Computed values

Within hybrid DFT (HSE06), LiSrLaF6 [P3] is found to have a volume of 13.4 Å³ per atom.
Within r2SCAN+rVV10, cubic perovskite strontium titanate is found to have a volume of 11.8 Å³ per atom. Experiment gives it a volume of 11.91 Å³/atom (diffraction).
MgBeTe2 [I-42d] was studied in DFT (r2SCAN), where its volume equals 27.8 Å³ per atom.
Within DFT (r2SCAN), Gd4AsSe3 [R-3m] is found to have a volume of 24.9 Å³ per atom.
Within DFT (r2SCAN), CaAgSi2 [Cmcm] is found to have a volume of 19.8 Å³ per atom.
LiSr4CuO4(CO3)2 [Amm2] was studied in r2SCAN+rVV10, where its volume equals 12.6 Å³ per atom.
Within r2SCAN+rVV10, Hg4TeSeS2 [I-42m] is found to have a volume of 28.6 Å³ per atom.
Pd5B2 [C2/c] was studied in DFT (r2SCAN), where its volume equals 12.4 Å³ per atom. As measured, Pd5B2 (C2/c) has a volume of 12.26 Å³/atom (diffraction).
Within optB86b-vdW, CdSbP [P3m1] is found to have a volume of 23.2 Å³ per atom.
molybdenite (molybdenum disulfide) [P63/mmc] was studied in r2SCAN+rVV10, where its volume equals 18.1 Å³ per atom. When MoS2 (P63/mmc) is measured, the volume is 17.86 Å³/atom (diffraction).
Within r2SCAN+rVV10, K2AgTaS4 [Fddd] is found to have a volume of 27.0 Å³ per atom. In the lab, it shows a volume of 27.69 Å³/atom (diffraction).
YPd2Sn [Pna21] was studied in DFT (r2SCAN), where its volume equals 20.6 Å³ per atom. As measured, YPd2Sn (Fm-3m) has a volume of 18.96 Å³/atom (diffraction).
Within r2SCAN+rVV10, Ag2HgGeS4 [I-4] is found to have a volume of 22.8 Å³ per atom.
Within DFT (r2SCAN), Ba2Sr2CaTi5O15 [Pm] is found to have a volume of 12.3 Å³ per atom.
Within DFT (r2SCAN), Ti4MnRu3 [P4/mmm] is found to have a volume of 14.4 Å³ per atom.
Within rev-vdW-DF2, BiPd2Te2 [P63/mmc] is found to have a volume of 24.1 Å³ per atom.